Simulation summary

Task: estimate the PBEsol result for NbMoCo2Si2 (space group Pmn21).
Answer: DOS within ~0.4 eV of E_F 0.655 states/eV per atom

Q: What does MACE-MPA-0 (machine-learned potential) give for CuAu-I ordered InGaAs2 (space group P-4m2)?
A: The cell volume per atom is 26.8 Å^3/atom.

Q: What does PBE give for ZnSiN2 (zinc silicon nitride) (space group P3m1) (-1% [0001] uniaxial strain)?
A: The strain energy E_s is 1.181 meV/atom and the tension-positive uniaxial stress is -3.537 GPa.

In the lab, unstrained SnO2 (P42/mnm) shows an electron mass of 0.3 m_e (density-of-states).
Task: estimate the LDA result for cassiterite (tin dioxide) (biaxially strained by -0.75% in the (110) plane).
Answer: m_e* 0.19 m0

Q: What does LAK give for ordered PdTe0.5Se0.5S (space group Pc) (+3.6% [001] uniaxial strain)?
A: The cell volume per atom is 25.9 Å^3/atom.

Task: estimate the r2SCAN result for a sheet of HgI2.
Answer: ionization potential (IP) 6.47 eV

Q: What does rVV10 give for PtCrS4 (space group P2/m)?
A: The lowest optical phonon frequency at Γ (imaginary shown as negative) is 105.8 cm^-1.

Q: What does PBEsol give for AuPd2 (space group Cmcm) (at p = 8 GPa)?
A: The DOS within ~0.2 eV of E_F is 1.206 states/eV per atom.

Q: What does PBE give for Ti2NbHfO8 (space group C222)?
A: The cell volume per atom is 12.8 Å^3/atom.

Q: What does PBE give for Ag2NiPd (space group Pmmm) (+1.6% biaxial (010) strain at constant perpendicular cell length)?
A: The average nearest-neighbor distance ⟨d_NN⟩ is 2.779 Å, the smallest first-neighbour distance of silver is 2.743 Å and the first-shell Ag bond distance (max.) is 2.939 Å.

Task: estimate the MACE-MPA-0 (machine-learned potential) result for Pb2Sn4S3Se3 (space group P2/m).
Answer: bulk modulus 50 GPa

Q: What does r2SCAN+SOC give for Sb (antimony) (space group Pm-3m) (remark: doubtful)?
A: The DOS within ~0.2 eV of E_F is 0.478 states/eV per atom.

Q: What does PBEsol give for Li2CaGeO4 (space group I-42m) (-1.5% biaxial strain in the (001) plane, other dimensions held) (remark: without LO-TO splitting)?
A: The highest optical phonon frequency at Γ is 718 cm^-1.

Task: estimate the MACE-MPA-0 (machine-learned potential) result for VWC2 (space group Pmm2) (biaxially strained by +3% in the (001) plane).
Answer: strain energy E_s 39.49 meV/atom and avg. in-plane stress (+ = tension) 20.57 GPa

Task: estimate the PBEsol result for a 2D sheet of FeMnPBr (remark: doubtful).
Answer: work function φ 5.18 eV

Q: What does LDA (VWN) give for HfZr5N6 (space group P-6m2)?
A: The DOS within ~0.4 eV of E_F is 0.264 states/eV per atom.

Task: estimate the PBEsol result for TeMoO6 (space group P4/mmm) (on the lattice of WMoO6) (remark: doubtful).
Answer: DOS within ~0.2 eV of E_F 0.135 states/eV per atom

Q: What does PBEsol give for TaInSr2N4 (space group C2/m) (remark: doubtful: it includes the strain energy of another functional's geometry)?
A: The formation energy from the elements is -0.74 eV atom⁻¹.

Task: estimate the SevenNet-0 (machine-learned potential) result for a 2D sheet of TlI (thallium iodide) (biaxially strained in plane by +1%).
Answer: strain energy E_s 0.823 meV/atom and mean in-plane 2D stress (positive = tensile) 0.202 N/m

Q: What does PBE give for TiPbO2S (space group P4/mmm)?
A: The lowest optical phonon frequency at Γ (imaginary shown as negative) is -331.9 cm^-1.

Task: estimate the PBE+D3(BJ) result for HfPtS4 (space group P2/m).
Answer: m_e* 0.43 m0

Q: What does PET-OMat-S (machine-learned potential) give for CuK5Sb2 (space group R-3m) (biaxially strained by -1.2% in the (0001) plane)?
A: The strain energy E_s is 1.451 meV/atom and the avg. in-plane stress (+ = tension) is -0.544 GPa.

Task: estimate the HSE06 result for Sn2SSe3 (space group Pm).
Answer: calculated energy band gap 1.24 eV

Task: estimate the PBE result for MnFe2Pt3Ni6 (space group Pmm2).
Answer: DOS within ~0.4 eV of E_F 0.843 states/eV per atom, spin polarisation near the Fermi level -33.56 % and maximum local spin moment 3.436 μ_B

Q: What does PBE give for KScHf2O6 (space group P4/mmm)?
A: The density is 6.543 g/cm³, the average nearest-neighbor distance ⟨d_NN⟩ is 2.193 Å, the lattice constant a is 4.072 Å, the cell length c is 8.222 Å and the mean Hf-site bond distance (CN = 6) is 2.062 Å.

Q: What does r2SCAN+rVV10 give for ScIn2N3 (space group Cmc21)?
A: The calculated lowest direct band-gap energy E_dir is 1.988 eV.

Q: What does PBEsol give for ordered Ga0.6Al0.4As0.4Sb0.6 (space group Cm)?
A: The formation energy from the elements is -0.20 eV atom⁻¹.

Task: estimate the LDA result for a 2D sheet of CdI2 (cadmium iodide).
Answer: ionization potential (IP) 6.35 eV

Task: estimate the PBEsol result for Cs3BrI2 (space group P4/mmm) (+1.5% biaxial (001) strain at constant perpendicular cell length).
Answer: lowest optical phonon frequency at Γ (imaginary shown as negative) 23.04 cm^-1

In experiments on unstrained Sc2Si2O7 (C2/m), the volume is 11.47 Å³/atom (diffraction).
Task: estimate the PET-MAD-S 1.6 (machine-learned potential) result for thortveitite (Sc2Si2O7) (space group C2/m) (+3% biaxial strain in the (001) plane).
Answer: cell volume per atom 11.9 Å^3/atom

In experiments on AlGa2N3 (alloy, P63mc), the band gap is 4.09 eV (film, photoluminescence peak).
Task: estimate the r2SCAN+D3(BJ)-ATM result for AlGa2N3 (space group P3m1) (-1.2% [11-20] uniaxial strain).
Answer: calculated energy band gap 3.06 eV

Task: estimate the rev-vdW-DF2 result for MoZrSe4 (space group P-6m2).
Answer: cell volume per atom 22.8 Å^3/atom